Computed values

Hf4ZrC2N3 (Imm2) by vdW-DF-cx (remark: doubtful: it includes the strain energy of another functional's geometry) -> formation energy -1.66 eV per atom
HgZnSeTe (R3m) by MACE-MPA-0 (machine-learned potential) -> volume 30.2 Å³ per atom
GeSi5N8 (I-4) by DFT-PBEsol -> density 3.904 g/cm³, mean distance to the nearest neighbour 1.750 Å, lattice constant a 6.499 Å, lattice constant c 6.548 Å, mean distance from the Ge site to its 4 nearest neighbours 1.833 Å
diamond-cubic germanium by GFN1-xTB (tight binding) -> volume 24.4 Å³ per atom; vs experimental value: volume = 22.63 Å³/atom (diffraction)
half-Heusler yttrium platinum bismuthide by CHGNet 0.3.0+D3(BJ) (machine-learned potential) -> lowest optical phonon at the zone centre (negative if imaginary) 73.58 cm⁻¹
cadmoselite (cadmium selenide) by PET-MAD-S 1.6 (machine-learned potential) -> volume 28.8 Å³ per atom; vs experimental value: volume = 28.05 Å³/atom (diffraction)
PbCo4Fe2Si (R-3m) by DFT-r2SCAN -> density of states within about 0.2 eV of the Fermi level 0.472 states/eV per atom, spin polarisation near the Fermi level -28.62 %, largest spin moment on one atom 3.032 μB
ZnMgO2 (P4/mmm) by GW (G0W0 from PBE) -> theoretical smallest direct gap 4.035 eV; vs experimental value: ZnMgO2 (alloy, P63mc): band gap = 4.5 eV (film)
Al2B3N4P (Imm2), +2.25% shear strain between [001] and [100] by PBE+D3 -> hole mass (harmonic mean over directions) 0.426 m_e
Ti3ZrO8 (Cmmm), under biaxial strain of -2.4% in the (010) plane, other dimensions fixed by GFN1-xTB (tight binding) (remark: doubtful) -> electron effective mass 1.45 electron masses
Ru3Ta (R-3m) by DFT-PBE -> formation energy -0.18 eV per atom
CuTa (P-6m2) by EAM (force field) (remark: without LO-TO splitting) -> highest zone-center phonon 238 cm⁻¹
Al2RuMo5 (P-4m2), biaxially strained by +1.6% in the (110) plane by SevenNet-0 (machine-learned potential) -> energy relative to the unstrained cell 7.148 meV/atom, mean in-plane stress, positive in tension 4.514 GPa
Co2MoB4 (Immm) by AM05 -> density of states within about 0.2 eV of the Fermi level 0.259 states/eV per atom
GaAuSeTe (R3m), biaxially strained by -0.5% in the (0001) plane by DFT-PBEsol -> lattice constant a 4.274 Å, lattice constant c 20.46 Å, density 7.285 g/cm³, mean distance to the nearest neighbour 2.495 Å, shortest distance from Te to its first shell of neighbours 2.718 Å, strain normal to the (0001) plane 0.348 %
InGaN2 (R3m) by DFT-PBE -> volume 14.2 Å³ per atom
half-Heusler yttrium platinum antimonide by CHGNet 0.3.0 (machine-learned potential) -> volume 24.2 Å³ per atom; vs experimental value: volume = 23.05 Å³/atom (diffraction)
Sr3Si2P4 (C2/c) by DFT-r2SCAN -> lowest optical phonon at the zone centre (negative if imaginary) 68.02 cm⁻¹
Cd3F2Br4 (I4/mmm) by DFT-PBEsol -> theoretical band gap 1.74 eV
VInSe4 (P2_1/c), (001)-layered antiferromagnetic order by DFT-r2SCAN -> magnetic moment 0.00 μB per atom
Na2LiInP2 (P-4m2) by PET-OMAD-S (machine-learned potential) (remark: without LO-TO splitting) -> highest zone-center phonon 374 cm⁻¹
Zr2LaNaO6 (Imm2), biaxially strained by +2.4% in the (001) plane by SevenNet-0 (machine-learned potential) -> lowest optical phonon at the zone centre (negative if imaginary) -41.29 cm⁻¹
Ni6MgO8 (P-1) by PBE+U -> formation energy -1.10 eV per atom
Pb2BiNbO6 (Amm2), -3% biaxial strain in the (010) plane by DFT-PBE -> volume 17.6 Å³ per atom
ZnPdBaAs2 (C2/m), biaxially strained by +2.4% in the (001) plane by PET-OMAD-S (machine-learned potential) -> energy relative to the unstrained cell 7.988 meV/atom, mean in-plane stress, positive in tension 2.388 GPa
Eu2Ag8As (Amm2) by PBE+U -> largest spin moment on one atom 6.740 μB
Ga3InO6 (Cm), under biaxial strain of +4.5% in the (001) plane, other dimensions fixed by GFN1-xTB (tight binding) -> energy relative to the unstrained cell 36.56 meV/atom, mean in-plane stress, positive in tension 9.844 GPa
silver chromium disulfide (R3m), biaxially strained by -2% in the (0001) plane by HSEsol -> theoretical band gap 1.68 eV
AlInP2 (P-4m2), +2.4% axial strain in the [001] direction by PET-OMat-S+D3(BJ) (machine-learned potential) -> volume 22.9 Å³ per atom
RbOs2C6 (Fd-3m) by MACE-MPA-0 (machine-learned potential) -> lowest optical phonon at the zone centre (negative if imaginary) -97.41 cm⁻¹
YSc2InAs4 (I4/mmm) by DFT-r2SCAN (remark: without LO-TO splitting) -> highest zone-center phonon 231 cm⁻¹
AlYN2 (P3m1) by optB88-vdW -> volume 14.5 Å³ per atom